{"formula": "FeRu3", "sg": "I4/mmm, tetragonal", "xc": "r²SCAN", "remark": "not the ground state", "cell volume per atom [A^3/atom]": 13}
{"formula": "CaZn", "sg": "Cmcm, orthorhombic", "xc": "WC", "density of electronic states g(E) within roughly 0.2 eV on either side of the Fermi level [states/eV per atom]": 0.815}
{"formula": "Ru3PtNi2", "sg": "P3m1, trigonal", "xc": "PBEsol", "heat of formation [eV atom⁻¹]": 0.1}
{"formula": "Y2Sc2BiSe3", "sg": "Cmmm, orthorhombic", "xc": "PBEsol", "computed bandgap energy [eV]": 0.0}
{"formula": "Ba2ScBiSn2O9", "sg": "Cmmm, orthorhombic", "case": "in the Ba2ScBiPb2O9 lattice", "xc": "r²SCAN", "computed minimum vertical band gap [eV]": 2.545}
{"formula": "LaSO", "sg": "Cmce", "expt.": "band gap 2.56 eV (powder, diffuse reflectance)", "xc": "evGW0@r2SCAN", "computed bandgap energy [eV]": 3.3}
{"formula": "LaLu2TaO7", "sg": "Cmcm, orthorhombic", "case": "(001)-plane biaxial strain: +1.5%, cell clamped out of plane", "xc": "SevenNet-0+D3(BJ) (machine-learned potential)", "strain energy E_s [meV per atom]": 6.629, "average in-plane stress (σ_xx + σ_yy)/2 (tensile > 0) [GPa]": 5.160}
{"formula": "Pb2In2S3Po2", "sg": "P-3m1", "case": "+2.4% biaxial strain in the (0001) plane", "xc": "optB88-vdW", "density of electronic states g(E) within roughly 0.2 eV on either side of the Fermi level [states/eV per atom]": 0.060}
{"formula": "ZrTi3O8", "sg": "Pm, monoclinic", "xc": "LDA", "computed bandgap energy [eV]": 2.5}
{"formula": "BaPd2S4", "sg": "P21/m, monoclinic", "case": "biaxial ε_∥ = +1.6%, (001) plane", "xc": "r²SCAN", "computed minimum vertical band gap [eV]": 1.370}
{"formula": "Ba2SnSe2S2", "sg": "P21/m, monoclinic", "xc": "vdW-DF-cx", "remark": "doubtful", "harmonic average of the effective mass of holes over crystal directions [m_0]": 0.488}
{"formula": "GaAs5", "sg": "Cc, monoclinic", "case": "pressurized to 6 GPa", "xc": "rev-vdW-DF2", "ρ [g/cc]": 6.341, "average distance from each atom to its closest neighbor [angstrom]": 2.495, "min. Ga–1NN distance [angstrom]": 2.555, "distance from gallium to the furthest atom in its first coordination sphere [angstrom]": 2.628, "change in cell volume [%]": -18.00}
{"formula": "Fe7Pt", "sg": "P4/mmm, tetragonal", "xc": "EAM (force field)", "cell volume per atom [A^3/atom]": 12}
{"formula": "Sr4Ga2Ge2BiAs", "sg": "Pm, monoclinic", "xc": "PBEsol", "density of electronic states g(E) within roughly 0.2 eV on either side of the Fermi level [states/eV per atom]": 0.271}
{"formula": "Cs2ZnSi", "sg": "Cmcm", "case": "-3% biaxial strain in the (001) plane", "xc": "BEEF-vdW", "remark": "doubtful: the result may have an error that comes from the set-up or the analysis", "effective mass of electrons [m_0]": 0.31}
{"formula": "Na2ScRuO6", "sg": "P4/mmm, tetragonal", "case": "P4/mmm site ordering, fraction of unlike pairs = 33%", "xc": "vdW-DF", "magnetic moment per atom [Bohr magnetons per atom]": 0.0}
{"formula": "C2H4N2S2", "sg": "P21/c, monoclinic", "xc": "r²SCAN", "remark": "doubtful", "harmonic average of the effective mass of holes over crystal directions [m_0]": 1.707}
{"formula": "InFeI3", "sg": "C2/m", "xc": "rev-vdW-DF2", "cell volume per atom [A^3/atom]": 38}
{"formula": "TlSe-type InGaSe2", "case": "initial structure: I4/mcm", "xc": "WC", "computed bandgap energy [eV]": 0.0}
{"formula": "CsTlIn2Cl4", "sg": "P2/m, monoclinic", "case": "in the RbTlIn2Cl4 lattice", "xc": "PBEsol", "remark": "doubtful", "harmonic average of the effective mass of holes over crystal directions [m_0]": 1.108}
{"formula": "NaGaTe2", "sg": "P-4m2", "case": "+0.5% biaxial strain in the (001) plane", "xc": "PBEsol", "computed minimum vertical band gap [eV]": 0.407}
{"formula": "Cd2HgZnS4", "sg": "Pm", "xc": "PBEsol", "cell volume per atom [A^3/atom]": 23}
{"formula": "RbTlIn2Cl4", "sg": "P2/m, monoclinic", "xc": "HSE06", "remark": "doubtful", "harmonic average of the effective mass of holes over crystal directions [m_0]": 0.388}
{"formula": "Zr2TiS2Se4", "sg": "P3m1, trigonal", "case": "biaxial ε_∥ = -1%, (0001) plane", "xc": "HSEsol", "computed bandgap energy [eV]": 0.3}
{"formula": "KB2BiO6", "sg": "R-3", "xc": "SCAN", "effective mass of electrons [m_0]": 1.04}
{"formula": "C7H6N4S3", "sg": "P-1, triclinic", "expt.": "volume 12.04 Å³/atom (100 K, diffraction)", "xc": "r2SCAN+D3(BJ)", "remark": "doubtful: the cell isn't fully relaxed", "cell volume per atom [A^3/atom]": 12}
{"formula": "MnIr2Ga4", "sg": "R-3m, rhombohedral", "xc": "r²SCAN", "cell volume per atom [A^3/atom]": 15}
{"formula": "chalcopyrite ZnSnAs2", "sg": "I-42d, tetragonal", "case": "+1.6% [110] uniaxial strain", "expt.": "unstrained ZnSnAs2 (I-42d): volume 25.04 Å³/atom (diffraction)", "xc": "PBEsol", "cell volume per atom [A^3/atom]": 25}
{"formula": "Ir2Co3PtAl2", "sg": "Pmmm, orthorhombic", "case": "(001)-plane biaxial strain: +1%, cell clamped out of plane", "xc": "HISS", "magnetic moment per atom [Bohr magnetons per atom]": 0.9}
{"formula": "Ba3SrNi4O8", "sg": "Imm2", "xc": "vdW-DF3-opt2", "computed bandgap energy [eV]": 0.3}
{"formula": "Li2NbO3", "sg": "Immm, orthorhombic", "xc": "PBEsol+DMFT", "largest screened d-shell local moment in the paramagnetic phase [μ_B]": 0.121, "largest instantaneous d-shell moment m_inst [μ_B]": 1.450, "quasiparticle mass enhancement factor m*/m_b": 1.143}
{"formula": "CaCoNiSi2", "sg": "P42/mmc, tetragonal", "xc": "RPA@r2SCAN", "total energy with respect to the I-4m2-ordered phase [meV per atom]": 0.907}